Calculated properties

According to vdW-DF2, hexagonal Ru2Pt (space group P-62m) (on the lattice of Ru2Ni) has a calculated VBM–CBM gap of 0.00 eV.

According to r2SCAN+SOC, orthorhombic MgScPt (space group Cmcm) has a mean density of states in a window of roughly ±0.2 eV centred on EF of 0.579 states/eV per atom.

According to PBEsol, tetragonal Pb6HgSe7 (space group I4/mmm) has a mean density of states in a window of roughly ±0.4 eV centred on EF of 0.111 states/eV per atom.

According to PBEsol, FeCo4 (space group R-3m) (on the lattice of IrCo4) has a mean density of states in a window of roughly ±0.2 eV centred on EF of 1.104 states/eV per atom, a spin polarization near EF of -70.11 % and a largest local spin magnetic moment μ_spin of 2.525 μB.

According to r2SCAN+D3(BJ), trigonal Zr2Sn3S4Se6 (space group P3m1) has an electron band mass of 0.54 m_0.

According to AM05, orthorhombic B3N2P (space group Imm2) has a GH of 252.7 GPa, a Young's modulus E in the Hill approximation of 578.8 GPa, a Poisson's ratio (Voigt–Reuss–Hill average) of 0.145, an estimated Vickers hardness (empirical correlation) of 38.16 GPa and an aggregate compressional wave velocity VP of 13.55 km/s.

According to r2SCAN, Hg5S3SeTe (space group R3m) has a mean atomic volume of 28.5 Å³ per atom.

At the HSE06+BSE level, trigonal TiP2O6F2 (space group P-3) shows an exciton binding energy (lowest direct state) of 1.658 eV, a spectral position of the lowest-energy bright exciton of 3.368 eV and a RI at 589 nm (incl. excitons) of 1.829.

According to vdW-DF2, tetragonal Na2ZnOTe (space group P4/mmm) has a mean atomic volume of 19.8 Å³ per atom.

At the PBEsol level, cubic La2ZnGe (space group Fm-3m) shows a formation enthalpy of -0.54 eV atom⁻¹.

According to r2SCAN, NiAs-type NbS (space group P63/mmc) (+1.5% biaxial strain in the (10-10) plane) has a mean atomic volume of 15.8 Å³ per atom. Experimentally, unstrained NbS (P63/mmc) has a volume of 15.42 Å³/atom (diffraction).

According to PET-OMat-S (machine-learned potential), AuNi5 (space group Cmmm) has a mean atomic volume of 12.0 Å³ per atom.

According to r2SCAN, tetragonal Ca2PtFeN (space group P4/mmm) has a mean density of states in a window of roughly ±0.4 eV centred on EF of 0.319 states/eV per atom, a spin polarization near EF of -64.25 %, a maximum zone-centre phonon frequency ω_max of the modelled cell of 743.9 cm⁻¹ and a largest local spin magnetic moment μ_spin of 2.830 μB.

According to r2SCAN, rhombohedral CdZnTe2 (space group R3m) (+2.25% shear strain between [1-100] and [0001]) has a calculated smallest direct gap of 1.201 eV.

According to optB88-vdW, TaWMo2 (space group Cmmm) has a calculated VBM–CBM gap of 0.00 eV.

According to HSE06, cubic double perovskite strontium aluminum niobate (+0.5% biaxial strain in the (110) plane) has a calculated VBM–CBM gap of 4.47 eV.

At the r2SCAN+D3(BJ)-ATM level, Fr2Li3I2Br3 (space group C2/m) shows an electron band mass of 0.33 m_0.

According to PBEsol, rhombohedral Ba2NF (space group R-3m) (at 6 GPa) has a mean atomic volume of 20.3 Å³ per atom.

According to PET-OMat-S (machine-learned potential), orthorhombic Ta5Nb (space group Cmmm) has a bulk elastic modulus of 184 GPa.

According to SCAN+rVV10, monoclinic Te4AsP3Se2 (space group Cm) has a formation enthalpy of 0.11 eV atom⁻¹.

According to PET-OMat-S (machine-learned potential), Zr3MoPt2Si3 (space group Amm2) has a mean atomic volume of 16.7 Å³ per atom.

According to HSE12s, tetragonal ZrCoSi (space group P4/nmm) has a mean atomic volume of 14.7 Å³ per atom.

According to optB88-vdW, monoclinic HfZr2S2Se2Te2 (space group Cm) (+2.4% biaxial strain in the (001) plane) has a mean density of states in a window of roughly ±0.2 eV centred on EF of 0.110 states/eV per atom.

At the SevenNet-0 (machine-learned potential) level, rhombohedral Cu5Ge (space group R32) shows a single-crystal elastic constant C44 of 24.47 GPa, a Poisson's ratio (Voigt–Reuss–Hill average) of 0.406, an aggregate compressional wave velocity VP of 4.287 km/s, a polycrystalline transverse sound velocity of 1.709 km/s and a Debye temperature ΘD from the average sound velocity of 248.9 K.